First-principles data

At the GFN1-xTB (tight binding) level, ordered In0.375Ga0.625N (space group Pm, No. 6) (+0.5% isotropic strain within the (001) plane) shows a volume of 14.4 Å³ per atom.

According to DFT-r2SCAN, Cu (copper) (space group Cmcm, No. 63) has a volume of 12.0 Å³ per atom. When Cu (Fm-3m) is measured, the volume is 11.81 Å³/atom (diffraction).